Task: estimate the GGA-PBEsol result for Ba2RuH6 in Fm-3m.
Answer: theoretical minimum direct energy gap 2.039 eV

Q: What does r²SCAN give for hexagonal molybdenum tin nitride Mo2SnN in P6_3/mmc?
A: The electronic DOS in a window of about ±0.2 eV centered on the Fermi energy is 0.749 states/eV per atom.

Task: estimate the MACE-MPA-0 (machine-learned potential) result for rhombohedral CoPt2Al4 intermetallic in R-3m ((0001) plane strained biaxially by +1.2%) (remark: without LO-TO splitting).
Answer: highest optical phonon frequency at Γ 322 1/cm

Task: estimate the MS-B86bl result for monoclinic strontium calcium silver sulfide SrCaAg4S4 in C2/m.
Answer: formation energy -0.82 eV per atom

Q: What does HSE give for Ba3Ca3BiSb2H3 in R32?
A: The mean atomic volume is 28.9 A^3/atom.

Q: What does optB88-vdW give for ZrPd3 in Pm-3m?
A: The formation energy is -0.83 eV per atom.
In experiments on ZrPd3 (P63/mmc), the formation enthalpy is -337.6 kJ/mol (powder, direct synthesis calorimetry).

Task: estimate the HSE result for orthorhombic barium strontium copper arsenide BaSrCuAs2 in Cmc2_1.
Answer: theoretical bandgap 0.00 eV

Task: estimate the PET-OMat-S (machine-learned potential) result for trigonal magnesium cadmium oxide MgCd2O3 in P-3m1.
Answer: mean atomic volume 12.3 A^3/atom

Task: estimate the rigid-ion Morse (force field) result for orthorhombic perovskite barium titanate (remark: doubtful).
Answer: mean atomic volume 12.8 A^3/atom
Experiment gives it a volume of 12.85 Å³/atom (diffraction).

Q: What does PBEsol+DMFT give for monoclinic osmium ruthenium arsenide OsRuAs4 in P2/m?
A: The largest persistent d-electron local moment in the paramagnet is 0.000 Bohr magnetons and the largest instantaneous d-shell magnetic moment is 1.418 Bohr magnetons.

Task: estimate the HSE result for cubic Ir3Co intermetallic in Pm-3m (keeping the Ir3Rh lattice) (remark: without LO-TO splitting).
Answer: highest optical phonon frequency at Γ 206 1/cm

Q: What does N12 give for tetragonal AgFSeSn in P4/nmm?
A: The m_e* is 0.27 m_0.